Simulation summary

crystal; symmetry; measured; functional; remark; result
rhombohedral CaK2Sc2Te5; No. 160; -; hybrid DFT (HSE06); -; "computed smallest valence-to-conduction band separation at the same k-point 1.34 eV; computed Eg (with SOC) 0.65 eV"
hexagonal BaBiCs; No. 189; -; r²SCAN+rVV10; -; computed smallest valence-to-conduction band separation at the same k-point 0.54 eV
trigonal FeO4RbSi; No. 159; -; r²SCAN+U; -; computed smallest valence-to-conduction band separation at the same k-point 3.46 eV
cubic strontium fluoride; No. 225; -; hybrid DFT (HSE06); -; computed smallest valence-to-conduction band separation at the same k-point 9.19 eV
monoclinic O5Pb3Zr; No. 14; -; r²SCAN+rVV10; -; computed smallest valence-to-conduction band separation at the same k-point 1.81 eV
chalcopyrite MgSb2Si; -; -; HSEsol; -; "computed smallest valence-to-conduction band separation at the same k-point 1.37 eV; computed Eg (with SOC) 1.22 eV; density 4.18 g/cm³; ΔE vs. competing phases 102 meV atom⁻¹"
orthorhombic FFe2O5PrSr; No. 44; -; hybrid DFT (HSE06); 4f levels left out; computed smallest valence-to-conduction band separation at the same k-point 3.53 eV
rhombohedral Al3Cs3F18Li2Ti; No. 160; -; hybrid DFT (HSE06); -; computed smallest valence-to-conduction band separation at the same k-point 7.10 eV
triclinic C8Ca5Fe2O24; No. 1; -; DFT (r2SCAN); -; computed smallest valence-to-conduction band separation at the same k-point 0.80 eV
rhombohedral Ag2O6PaSb; No. 146; -; hybrid DFT (HSE06); -; computed smallest valence-to-conduction band separation at the same k-point 3.00 eV
rhombohedral CaPTeY; No. 160; -; hybrid DFT (HSE06); -; "computed smallest valence-to-conduction band separation at the same k-point 2.20 eV; computed Eg (with SOC) 0.80 eV"
tetragonal cesium auride; No. 142; CsAu (Pm-3m): optical gap 2.6 eV (optical absorption); hybrid DFT (HSE06); -; "computed smallest valence-to-conduction band separation at the same k-point 1.26 eV; computed Eg (with SOC) 1.16 eV"
orthorhombic sulphuryl fluoride; No. 42; -; hybrid DFT (HSE06); -; computed smallest valence-to-conduction band separation at the same k-point 8.46 eV
tetragonal ordered In0.2Al0.8N; No. 82; In0.2Al0.8N (alloy, P63mc): band gap 4.44 eV (film, in the basal plane, 300 K, spectroscopic ellipsometry); hybrid DFT (HSE06); -; "computed smallest valence-to-conduction band separation at the same k-point 4.16 eV; density 4.33 g/cm³; ΔE vs. competing phases 59 meV atom⁻¹"
La4CuTi2O11; P4/mmm; -; hybrid DFT (HSE06); -; "computed smallest valence-to-conduction band separation at the same k-point 3.06 eV; density 6.07 g/cm³; ΔE vs. competing phases 98 meV atom⁻¹"
monoclinic Al2MnS5V; No. 10; -; hybrid DFT (HSE06); -; computed smallest valence-to-conduction band separation at the same k-point 2.01 eV